{"formula": "TaInS2", "sg": "P63/mmc", "xc": "GGA-PBEsol", "E_form [eV atom⁻¹]": -0.94}
{"formula": "trigonal CuPt", "sg": "P3m1, trigonal", "xc": "LDA", "E_form [eV atom⁻¹]": -0.09}
{"formula": "orthorhombic BiP3Se2Te4", "sg": "Imm2, orthorhombic", "xc": "r²SCAN", "remark": "doubtful: it includes the strain energy of another functional's geometry", "E_form [eV atom⁻¹]": 0.25}
{"formula": "tetragonal As2GaIn6P5", "sg": "I4mm, tetragonal", "case": "biaxial ε∥ = +1.6%, (001) plane", "xc": "r²SCAN", "a [Å]": 3.927, "lattice parameter c [Å]": 38.59, "ρ_calc [g/cc]": 5.934, "average nearest-neighbor distance [Å]": 2.661, "minimum distance from P to its nearest neighbors [Å]": 2.475, "maximum first-shell P–neighbour separation r_max [Å]": 3.144}
{"formula": "orthorhombic Cd3SeTe2", "sg": "Imm2, orthorhombic", "case": "using the Hg3SeTe2 cell parameters", "xc": "HSE03", "calculated bandgap [eV]": 1.03}
{"formula": "hexagonal Ir2O9Sr3V", "sg": "P6_3/mmc, hexagonal", "xc": "PBE+U", "a [Å]": 5.590, "lattice parameter c [Å]": 14.19}
{"formula": "KNaSe", "sg": "P4/nmm", "case": "on the lattice of NaAgSe", "xc": "LDA", "elastic stiffness c11 [GPa]": 85.46, "elastic stiffness c12 [GPa]": 67.44, "elastic stiffness c13 [GPa]": 69.08, "elastic stiffness c33 [GPa]": 86.65, "elastic stiffness c44 [GPa]": -0.89}
{"formula": "rhombohedral C2CrTa", "sg": "R-3m, rhombohedral", "xc": "GGA-PBEsol", "average volume per atom [Å³ per atom]": 9.8}
{"formula": "alpha-PbO2-type O2Sn", "case": "at p = 8 GPa", "xc": "GGA-PBE", "average volume per atom [Å³ per atom]": 11.8, "expt.": "O2Sn (P42/mnm) at ambient pressure: volume = 11.91 Å³/atom (diffraction)"}
{"formula": "fcc Sn", "xc": "GGA-PBEsol", "ρ_calc [g/cc]": 7.504, "average nearest-neighbor distance [Å]": 3.337, "a [Å]": 4.719, "shortest Sn nearest-neighbor distance [Å]": 3.337, "expt.": "Sn (A5, I41/amd): density = 7.3 g/cm³ (298 K)"}
{"formula": "rhombohedral Cd2MgS4Zn", "sg": "R3m, rhombohedral", "xc": "GGA-PBEsol", "E_form [eV atom⁻¹]": -0.85}
{"formula": "hexagonal O3Re", "sg": "P6_322, hexagonal", "case": "biaxial ε∥ = -3%, (0001) plane", "xc": "GGA-PBEsol", "softest optical mode frequency at q = 0 (negative if unstable) [cm^-1]": 185.3}
{"formula": "rhombohedral Bi2KLiO6", "sg": "R3, rhombohedral", "xc": "MACE-MPA-0 (machine-learned potential)", "remark": "without LO-TO splitting", "highest phonon wavenumber at q = 0 (without LO–TO splitting) [cm^-1]": 641}
{"formula": "AgNO2", "sg": "Imm2", "case": "+2.4% uniaxial strain along [100]", "xc": "HSE06@PBE", "calculated bandgap [eV]": 2.86}
{"formula": "TlCrV2O8", "sg": "P21/m", "xc": "r²SCAN", "magnetization M [μB/atom]": 0.08}
{"formula": "AgPF4", "sg": "Cmmm", "xc": "HSE06@PBE", "calculated smallest direct gap [eV]": 3.567}
{"formula": "β-GaN", "case": "biaxial ε∥ = +0.75%, (001) plane", "xc": "MACE-MPA-0 (machine-learned potential)", "total energy per atom referenced to zero strain [meV per atom]": 0.871, "mean in-plane stress σ∥ (positive = tensile) [GPa]": 1.590}
{"formula": "orthorhombic K2LiSb", "sg": "Cmcm, orthorhombic", "xc": "PBE+U", "bulk modulus B0 [GPa]": 14}
{"formula": "orthorhombic AlGa3N3Sb", "sg": "Pmm2, orthorhombic", "xc": "LDA", "remark": "without LO-TO splitting", "highest phonon wavenumber at q = 0 (without LO–TO splitting) [cm^-1]": 719}
{"formula": "InAl2BN4", "sg": "Pm", "xc": "GGA-PBE", "⟨d⟩ from the In site to its 4 NNs [Å]": 2.105}
{"formula": "cubic Ir2Sb", "sg": "Fm-3m, cubic", "xc": "AM05", "elastic stiffness c44 [GPa]": 63.43, "Poisson's ratio from the Hill-averaged bulk and shear moduli": 0.358, "polycrystalline longitudinal sound velocity [km/s]": 4.473, "transverse acoustic velocity vT in polycrystalline form [km/s]": 2.101, "elastic Debye temperature θD [K]": 269.2}
{"formula": "SiO2", "sg": "C2/c", "xc": "GGA-PBEsol", "average volume per atom [Å³ per atom]": 14.9, "expt.": "SiO2 (P3221): volume = 12.56 Å³/atom (diffraction)"}
{"formula": "trigonal HfO2", "sg": "P-3m1, trigonal", "xc": "HSE06@PBE", "calculated smallest direct gap [eV]": 6.759, "expt.": "HfO2 (phase not stated): smallest direct gap = 5.9 eV"}
{"formula": "InSe", "sg": "P63/mmc", "case": "started as wurtzite", "xc": "LDA", "remark": "doubtful: it includes the strain energy of another functional's geometry", "ΔE (vs. P63/mmc phase) [meV per atom]": 150.2}